Crystal; Space group; experiment; Theory; Remark; Calculated band gap [eV]
Y4LiSe5; I4/m; -; r2SCAN; -; 0.00
TlSmMo2O8; P4/nnc; -; HSE06; 4f levels left out; 4.56
NpAgNaCl6; P-31c; -; HSE06; -; 3.08
PdY4S3; Cmmm; -; HSE06; -; 0.00
URb3O4; Cmmm; -; HSE06; -; 2.80
C9H9NO2S; P-1; -; HSE06; -; 5.22
C5H8N4O2; Pca21; -; HSE06; -; 6.40
C10H5ClO3; P-1; -; HSE06; -; 3.65
AuCuSe4; P2_1/m; optical gap 0.52 eV (roughly, at room temperature, by diffuse reflectance); HSE06; -; 0.48
1T-VSe2; -; -; HSE06; -; 0.00
SnThIn2Te4; P2/m; -; HSE06; -; 0.57
C10H14Cl2CoN2O2; P-1; -; HSE06; -; 4.34
Cd3Cu2P10; R3m; -; r2SCAN; -; 1.13
Cs2RbC2O6; C2/m; -; HSE06; -; 0.16
EuKGeSe4; P2_1/m; -; r²SCAN+rVV10; -; 0.00
Cs4Br3Cl; Cmmm; -; HSE06; -; 5.65
NiCoP; Pnma; -; HSE06; -; 0.00
NaTlHg2Cl8; P-1; -; HSE06; -; 2.83
C14H24Si2; C2/m; -; HSE06; -; 5.63
CaCu2SnS4; I-42m; -; r2SCAN; -; 0.98
C18H14N4OS; P2_1; -; HSE06; -; 3.44
Ag3Na4CsF12; Im-3; -; r2SCAN; -; 0.00
Ag5Br4F2; C2/m; -; r²SCAN+rVV10; -; 0.00
Ba2Pt2InSn3; Cm; -; r2SCAN; -; 0.00